1. beta-Ta (space group P42/mnm): r2SCAN volume per atom 18 Å3/atom [observed: Ta (P-421m): volume = 18.44 Å³/atom (295 K, diffraction)]
2. Sr16Ni15PdO48 (space group Cm): r2SCAN+U magnetic moment per atom 0.0 Bohr magnetons per atom
3. orthorhombic ZnGeO3 (space group Pnma), start: r²SCAN, carriers: electrons: G0W0 from r2SCAN, with spin-orbit coupling where it matters, at 300 K n-type DOS effective mass md* at the G₀W₀ level 0.26 m0
4. Li2CaSiO4 (space group I-42m): HSE06 calculated Eg^dir 7.72 eV
5. monoclinic Er2FeSi2 (space group C2/m): r2SCAN shear modulus μ 72 GPa, Young's modulus of elasticity 175 GPa
6. tetragonal Ta4VSi3 (space group I4/mcm), (310) surface: r2SCAN surface formation energy 2.7 J/m²
7. triclinic CaZn15Si8O40 (space group P1), (111) surface: r2SCAN (remark: may be polar) surface formation energy 1.0 J/m²
8. Zn4Se3S (space group P-43m): evGW0 calculated Eg 3.0 eV
9. monoclinic PdSiSe3 (space group C2/m), interstitial Pd (Pd(i)): the study of a defect (r2SCAN+rVV10, against HSE06's band edges) defect formation energy at mid-gap under the most favorable growth conditions 1.36 eV, interstitial formation energy at mid-gap (elemental reference) 0.84 eV
10. tetragonal KLiS (space group P4/nmm): r2SCAN volume per atom 22 Å3/atom
11. rhombohedral KLi3Fe(C2O4)3 (space group R-3c): r2SCAN+U crystal density 2.24 g cm⁻³, ΔE vs. competing phases 61 meV/atom
12. trigonal LiMg2 (space group P-3m1): r2SCAN ΔHf 0.0 eV/atom